{"compound": "Sr2AlOsO6", "space_group": "Fm-3m", "method": "r²SCAN", "E_f [eV/atom]": -2.63}
{"compound": "TlPtAlSe4", "space_group": "P-1", "system": "no spin", "method": "r2SCAN+rVV10", "crystal density [g/cm^3]": 6.92, "cohesion energy [eV/atom]": 3.82, "electronic density of states at the Fermi level N(EF) [per eV per atom]": 0.037}
{"compound": "Li3MnAl3O7", "space_group": "#160", "method": "r2SCAN+U", "incompressibility [GPa]": 146}
{"compound": "PdAgGa2", "space_group": "#38", "method": "r²SCAN", "average volume per atom [Å^3/atom]": 16.3}
{"compound": "HgGeSb2", "space_group": "I-42d", "system": "(112) surface", "method": "r2SCAN+rVV10", "specific surface energy [J/m^2]": 0.49}
{"compound": "BaMn4F11", "space_group": "P21", "method": "r²SCAN", "incompressibility [GPa]": 64}
{"compound": "Mn2Co", "space_group": "#139", "method": "r²SCAN", "largest atom-resolved magnetic moment [μB]": 3.40, "volume magnetization μ0M [T]": 0.00, "magnitude of the spin polarisation of the Fermi-level density of states [%]": 0.00, "FM stabilisation energy against the most favourable competing order [meV per magnetic atom]": -183}
{"compound": "V16Zn3Sn5", "space_group": "#123", "method": "r²SCAN", "E_f [eV/atom]": -0.07}
{"compound": "RbSb", "space_group": "#19", "method": "r2SCAN+rVV10", "average volume per atom [Å^3/atom]": 41.9, "lab value": "volume 42.17 Å³/atom (diffraction)"}
{"compound": "WRu27Si26", "space_group": "#221", "method": "r²SCAN", "shear modulus of elasticity [GPa]": 131, "Young's modulus (Y) [GPa]": 340}
{"compound": "Zr3PtB3", "space_group": "P2/m", "method": "r²SCAN", "average volume per atom [Å^3/atom]": 13.6}
{"compound": "Cr2Mn3H5", "space_group": "#83", "method": "r²SCAN", "total magnetic moment per atom [μB/atom]": 0.00}